SCAN run on Mg4S2SeTe in P4mm finished: average volume per atom = 21 Å^3/atom
DFT-LDA run on Al3CuPd2 in P-3m1 finished: average volume per atom = 13 Å^3/atom
DFT-LDA run on chernovite-(Y) (YAsO4) finished: average volume per atom = 13 Å^3/atom [expt.: volume = 12.40 Å³/atom (diffraction)]
r2SCAN meta-GGA run on AuAgPt2Zr8 in I4/mmm, -1.6% biaxial strain in the (100) plane finished: average volume per atom = 20 Å^3/atom
rVV10 run on Cr2VS6 in P-31m finished: average volume per atom = 18 Å^3/atom
HSE06 hybrid DFT run on LaGeNO2 in Imma finished: average volume per atom = 11 Å^3/atom
DFT-LDA run on HfZrB2 in Amm2 finished: average volume per atom = 13 Å^3/atom
r2SCAN meta-GGA run on ZrIr2Li in P4/mmm finished: average volume per atom = 15 Å^3/atom
r2SCAN+D3(BJ) run on ZnRbSb in F-43m finished: average volume per atom = 30 Å^3/atom
HSE06 hybrid DFT run on B4As3N in P-43m finished: average volume per atom = 11 Å^3/atom
EAM (force field) run on Ag3Pd5 in Cmmm, +0.8% uniaxial strain along [010] finished: average volume per atom = 15 Å^3/atom
HSE06 hybrid DFT run on CdPt5P in P4/mmm finished: average volume per atom = 16 Å^3/atom
r2SCAN+SOC run on Al3CoPt2 in P4/mmm, -0.75% uniaxial strain along [110] finished: average volume per atom = 13 Å^3/atom
MACE-MPA-0 (machine-learned potential) run on Cd2RuTi3 in P4/mmm (remark: doubtful: it relaxed to a cell whose proportions differ from the given one's by over 8%) finished: average volume per atom = 18 Å^3/atom
r2SCAN+D3(BJ)+SOC run on WPtCu in P4/nmm finished: average volume per atom = 14 Å^3/atom
r2SCAN meta-GGA run on Lu4Ba3O9 in R32 finished: average volume per atom = 16 Å^3/atom [expt.: Lu4Ba3O9 (R3): volume = 16.24 Å³/atom (diffraction)]
MS0 run on 2H-SiGe finished: average volume per atom = 21 Å^3/atom
HSE06 hybrid DFT run on Pb2BaO3 in Imma finished: average volume per atom = 23 Å^3/atom
HISS run on Ti3C2N in I4/mmm finished: average volume per atom = 10 Å^3/atom
SCAN+rVV10 run on LaFrO2 in P63/mmc finished: average volume per atom = 21 Å^3/atom
HSE06 hybrid DFT run on PbSi4C5 in Imm2 finished: average volume per atom = 11 Å^3/atom
DFT (PBEsol) run on Cu3AgPt in R3m finished: average volume per atom = 13 Å^3/atom
PET-OMat-S (machine-learned potential) run on CuRhCa2N in P4/mmm finished: average volume per atom = 19 Å^3/atom
HSE06+D3(BJ) run on Mo3WSe8 in P-6m2 finished: average volume per atom = 19 Å^3/atom